Calculations on hexagonal BiVS4 [P-6m2] (FM) with PBE yield a theoretical band gap of 0.00 eV.

With GW (G0W0 from PBE), we obtain for KNbO3 [Pm-3m] (on the lattice of AgNbO3) a theoretical band gap of 2.59 eV.

With PBEsol, we obtain for PdTe2 [P-3m1] (-2% uniaxial strain along [1-100]) a theoretical band gap of 0.00 eV. Experimentally, unstrained PdTe2 (C6, P-3m1) has a band gap of 0 eV (a metal, no gap).

With r2SCAN, we obtain for orthorhombic Zr3N2O3 [Cmc21] (ε_biax = -0.75% in the (001) plane) a theoretical band gap of 3.26 eV.

Calculations on orthorhombic ordered Ge0.0625Si0.9375 [Amm2] (+1.5% (010) biaxial strain, out-of-plane dimension fixed) with PBE0@PBE yield a theoretical band gap of 1.77 eV.

Calculations on trigonal ordered In0.5Al0.5Sb [P3m1] with HSE06 yield a theoretical band gap of 0.75 eV.

With LDA, we obtain for orthorhombic hafnium(IV) silicate (HfSiO4) [Cmmm] a theoretical band gap of 1.52 eV. As measured, HfSiO4 (amorphous) has a band gap of 6.0 eV.

With PBE, we obtain for TaRuNiAl [P4mm] a theoretical band gap of 0.00 eV.

Calculations on monoclinic ordered W0.75Mo0.25Se1.5Te0.5 [Pm] with LDA yield a theoretical band gap of 0.83 eV.

Calculations on monoclinic ordered Cs1.5K0.5AgSb [Pm] (ε_biax = +3% in the (001) plane) with HSE06@PBE yield a theoretical band gap of 1.57 eV.

With PBEsol, we obtain for Ta2O5 [Cmmm] (+0.8% uniaxial strain along [010]) a theoretical band gap of 2.12 eV. When unstrained Ta2O5 (Amm2) is measured, the band gap is 4.0 eV (powder, diffuse reflectance).

Calculations on a free-standing 2D crystal of ZrSn3S8 (+0.75% in-plane uniaxial strain perpendicular to the shortest lattice vector) with PBE0@PBE yield a theoretical band gap of 2.29 eV.

With HSE06@PBE, we obtain for fluorite-type SiO2 [Fm-3m] a theoretical band gap of 3.64 eV. Experiment gives SiO2 (phase not stated) a band gap of 9.0 eV (indirect).

Calculations on monoclinic ordered Ge0.75Si0.25O2 [P2] (ε_biax = -1% in the (001) plane) with PBE0@PBE yield a theoretical band gap of 5.43 eV.

With PBEsol, we obtain for rhombohedral CoNi3Al4 [R-3m] (+3% (0001) biaxial strain, out-of-plane dimension fixed) a theoretical band gap of 0.00 eV.

Calculations on ZrTiS4 [Pmmn] with PBEsol0 yield a theoretical band gap of 2.10 eV.

Calculations on monoclinic LaTa3O9 [C2/m] (+1.6% uniaxial deformation along [001]) with HSE06@PBE yield a theoretical band gap of 4.17 eV. In experiments on unstrained LaTa3O9 (perovskite), the band gap is 3.87 eV.

With PBE, we obtain for rhombohedral ordered In0.6Ga0.4P [R3m] (uniaxial [11-20] strain of +1.5%, laterally clamped) a theoretical band gap of 0.59 eV.

With PBE, we obtain for tetragonal SnPb2S3 [I4/mmm] (remark: doubtful: the gap is so narrow that the bands may be crossed or inverted) a theoretical band gap of 0.07 eV.

With revPBE, we obtain for Cd4HgTe5 [R3m] (+0.8% biaxial strain in the (0001) plane) a theoretical band gap of 0.24 eV. When unstrained Cd4HgTe5 (alloy, F-43m) is measured, the band gap is 1.05 eV (300 K, optical transmission).

Calculations on trigonal Ni2CuInBi [P3m1] with WC yield a theoretical band gap of 0.00 eV.

With PBE+SOC, we obtain for a sheet of Re2Te3S a theoretical band gap of 0.00 eV.

With LDA, we obtain for MoP [P-6m2] (at 10 GPa) a theoretical band gap of 0.00 eV. As measured, MoP (P-6m2) at ambient pressure has a band gap of 0 eV (a metal, no gap).

Calculations on rhombohedral AgBiNCl [R3m] (pressure: 0.5 GPa) with rev-vdW-DF2 yield a theoretical band gap of 0.72 eV.

With HSE06, we obtain for monoclinic Sc2Ga2Al3N7 [Cm] (ε_biax = -3.6% in the (001) plane) a theoretical band gap of 3.26 eV.

Calculations on Nb2Se5 [Pmmn] with HSE06 yield a theoretical band gap of 0.00 eV.

With PBE, we obtain for hexagonal Ti4CdSnC2 [P-6m2] (ε_biax = -1.2% in the (0001) plane) a theoretical band gap of 0.00 eV.

Calculations on MgCdTe2 [P-4m2] with HSE06@PBE yield a theoretical band gap of 2.26 eV.

With HSE06@PBE, we obtain for GeSiO4 [P21] a theoretical band gap of 5.91 eV.

Calculations on orthorhombic Ge2CO6 [C222] with HSE06@PBE yield a theoretical band gap of 5.16 eV.

With PBEsol, we obtain for CuAu-ordered InGaSb2 [P-4m2] (-1% biaxial strain in the (001) plane) a theoretical band gap of 0.00 eV. Experimentally, unstrained Ga0.5In0.5Sb (alloy, F-43m) has a band gap of 0.34 eV.

With HSE06, we obtain for rhombohedral ordered GdGa0.5Al0.5O3 [R3] a theoretical band gap of 5.68 eV.